Simulation summary

1. Ca3Se2Te (P-3m1): r²SCAN a-axis length 4.303 Å, c-axis lattice parameter 10.57 Å, density 3.973 g/cm3, average nearest-neighbor distance ⟨d_NN⟩ 3.024 Å, minimum first-shell distance around Ca 3.000 Å, d_max from Ca to its first coordination shell 3.139 Å
2. Al3PAsSb (C222, #21): B3PW91 calculated minimum direct band gap 2.129 eV
3. ZrNb2Mg2 (I4/mmm, #139), cell parameters taken from Mg2Hf2Zr: HSE calculated bandgap 0.00 eV
4. TaAgAl (Imma): optPBE-vdW density of states N(E) averaged over approximately E_F ± 0.2 eV 0.541 states/eV per atom
5. Sr2PbO4-type cadmium stannate, +2.4% (100) biaxial strain: HSE lowest q = 0 optical phonon frequency ν_opt (minus sign if imaginary) 57.94 1/cm
6. Zn2Cu2CaBa (P-3m1, #164), cell parameters taken from BaCaAg2Zn2: GGA-PBEsol density of states N(E) averaged over approximately E_F ± 0.2 eV 0.656 states/eV per atom
7. Ta3NbAs4O4 (P1): HSE mean atomic volume 15.4 A^3/atom
8. NaCd2InS4 (I-42m): PET-MAD-S 1.6 (machine-learned potential) K_0 49 GPa
9. PtSr2H4 (I4/mmm, #139): optB88-vdW orientationally averaged effective hole mass (harmonic average) 0.557 m0, G_VRH 25.21 GPa, isotropic Young's modulus in the Voigt–Reuss–Hill (VRH) scheme 63.90 GPa, elastic stiffness c11 91.03 GPa, elastic stiffness c12 20.46 GPa
10. AuScS2 (P3m1, #156): PET-MAD-S 1.6 (machine-learned potential) lowest q = 0 optical phonon frequency ν_opt (minus sign if imaginary) -72.99 1/cm
11. CaCo2B2O (I4/mmm): GGA-PBEsol a-axis length 3.460 Å, c-axis lattice parameter 10.14 Å, density 5.351 g/cm3, average nearest-neighbor distance ⟨d_NN⟩ 1.841 Å, mean bond length at the O site for 2-fold coordination 1.534 Å
12. Sn3CdO4 (Amm2, #38), +2% (001) biaxial strain: r²SCAN+D3(BJ) lowest q = 0 optical phonon frequency ν_opt (minus sign if imaginary) 74.85 1/cm
13. Hf3RuIn2 (P4/mmm): vdW-DF2 formation energy from the elements -0.17 eV/atom
14. AuMoZr2 (P4/mmm, #123), [100]–[001] shear strain: +2.25%: PET-MAD-S 1.6 (machine-learned potential) (remark: without LO-TO splitting) maximum zone-center phonon frequency (no LO-TO splitting) 221 1/cm
15. VAg3Te4 (P-43m, #215), ε_biax = +2% in the (110) plane, all other strains zero: GGA-PBEsol (remark: without LO-TO splitting) maximum zone-center phonon frequency (no LO-TO splitting) 258 1/cm
16. Cd3BeS2Se2 (R3m, #160), ε_biax = +1% in the (10-10) plane, all other strains zero: r²SCAN strain energy 2.122 meV atom⁻¹, mean in-plane stress σ_∥ (positive = tensile) 1.373 GPa
17. TiZrNSe (P-6m2, #187): MACE-MPA-0 (machine-learned potential) formation energy from the elements -1.39 eV/atom
18. NbLaBa2O6 (I4/m, #87), uniaxially strained by +1.6% along [100], zero transverse strain: HSE (remark: without LO-TO splitting) maximum zone-center phonon frequency (no LO-TO splitting) 773 1/cm
19. HfTiVN3 (P3m1): r²SCAN formation energy from the elements -1.63 eV/atom
20. Cs2POF5 (I4mm, #107): SevenNet-l3i5 (machine-learned potential) (remark: without LO-TO splitting) maximum zone-center phonon frequency (no LO-TO splitting) 1010 1/cm
21. Rb3KTe2 (P-4m2): TASK calculated bandgap 4.43 eV
22. V4Zr3HfN4 (I4mm, #107): MACE-MPA-0 (machine-learned potential) formation energy from the elements -1.23 eV/atom
23. GaTaO4 (Cmmm), +3% uniaxial strain along [010], other dimensions held: optB88-vdW calculated bandgap 2.01 eV; vs experiment: unstrained GaTaO4 (P2/c): band gap 4.61 eV (powder, diffuse reflectance)
24. NbSr2O4 (I4/mmm, #139), pressure: 10 GPa: r²SCAN lowest q = 0 optical phonon frequency ν_opt (minus sign if imaginary) 115.1 1/cm
25. NiTiGe (P4/nmm, #129): GGA-PBEsol lowest q = 0 optical phonon frequency ν_opt (minus sign if imaginary) 123.3 1/cm
26. RhBa4AsBrCl (P2/m, #10), ε_[010] = +1%, uniaxial: GGA-PBEsol (remark: doubtful) average high-frequency dielectric constant 7.364, long-wavelength index of refraction (isotropic average) 2.714
27. WVSe3Te (P3m1, #156), cell parameters taken from TaWSe3Te: r²SCAN+D3(BJ) (remark: without LO-TO splitting) maximum zone-center phonon frequency (no LO-TO splitting) 339 1/cm
28. ZnAgAsS4 (I-4, #82): DD-RSH-CAM calculated bandgap 2.97 eV
29. rhombohedral lanthanum ferrite, ε_biax = +2.4% in the (0001) plane, all other strains zero: BEEF-vdW density of states N(E) averaged over approximately E_F ± 0.2 eV 0.518 states/eV per atom, spin polarisation in the vicinity of the Fermi level -51.30 %, maximum local spin moment 3.396 μ_B, strain energy 9.388 meV atom⁻¹, mean in-plane stress σ_∥ (positive = tensile) 6.146 GPa; vs experiment: unstrained LaFeO3 (Pnma): ordered moment 3.77 μB (powder, for Fe, time-of-flight neutron diffraction)
30. PtPdGe (P4/nmm, #129): SCAN (remark: doubtful: it includes the strain energy of another functional's geometry) formation energy from the elements -0.54 eV/atom
31. InRu2Fe (R-3m, #166): PBEsol+SOC calculated bandgap 0.00 eV
32. CuAg4NCl2 (Immm, #71): r²SCAN+SOC formation energy from the elements -0.02 eV/atom